DFT results

[HSE06+D3] Ba5 In4 S7 Te4 in Imm2, #44: calculated smallest valence-to-conduction band separation at the same k-point = 2.15 eV [measured: band gap 2.13 eV (optical absorption edge)]
[BLYP] Ba3 Ni1 O9 Sb2 in P6₃mc, #186: average volume per atom = 15 Å^3/atom [measured: volume 14.15 Å³/atom (diffraction)]
[HSE06] distorted inverse spinel lithium copper vanadate (remark: in its own antiferromagnetic order): net magnetic moment μ = 0.0 μ_B/atom [measured: saturation moment per atom 0.1643 μB (single crystal, in a saturating field, along c, 1.3 K, pulsed-field magnetisation)]
[LDA] rock-salt lithium chloride: maximum Gamma-point phonon wavenumber with the LO-TO correction = 412 cm-1, LO phonon frequency at Γ = 412 cm-1 [measured: zone-centre LO phonon 398 cm⁻¹ (NaCl type, infrared reflectivity oscillator fit)]
[rev-vdW-DF2] lanthanum hexaboride in Pm3̄m, #221: aggregate shear modulus = 132 GPa, isotropic Young's modulus = 318 GPa, Poisson coefficient ν in the isotropic approximation = 0.202, single-crystal elastic constant C11 = 477 GPa, single-crystal elastic constant C12 = 27.7 GPa, single-crystal elastic constant C13 = 27.7 GPa [measured: Young's modulus 479 GPa (CaB6 type), Poisson's ratio 0.2, C11 453.3 GPa (single crystal, 300 K, sound velocity), C12 18 GPa (single crystal, 200 K, ultrasonic)]
[r2SCAN with independent particles and HSE06's gap] bromellite (beryllium oxide), at the r²SCAN equilibrium geometry: clamped-ion dielectric permittivity ε(∞) = 2.81 [measured: electronic permittivity 2.95 (square of refractive index)]
[vdW-DF-cx] marshite (copper(I) iodide): calculated smallest valence-to-conduction band separation at the same k-point = 1.18 eV [measured: band gap 2.95 eV (sphalerite, 298 K, direct)]
[optB86b-vdW] Bi2 O6 Sr1 in P3̄1m, #162: average volume per atom = 16 Å^3/atom [measured: volume 15.77 Å³/atom (diffraction)]
[r2SCAN+D3] Ag2 Ge1 S3 in Cmc2₁, #36: average volume per atom = 22 Å^3/atom [measured: volume 22.06 Å³/atom (diffraction)]
[r2SCAN0] cesium bismuth telluride in C2/m, #12: calculated energy gap = 1.5 eV [measured: band gap 0.08 eV (approximate)]
[r2SCAN+D3] Ca3 Fe2 O12 Si3 in Ia3̄d, #230: calculated energy gap = 2.0 eV
[rVV10] zinc selenide: TO phonon frequency at Γ = 193 cm-1 [measured: zone-centre TO phonon 210 cm⁻¹ (zincblende, 300 K)]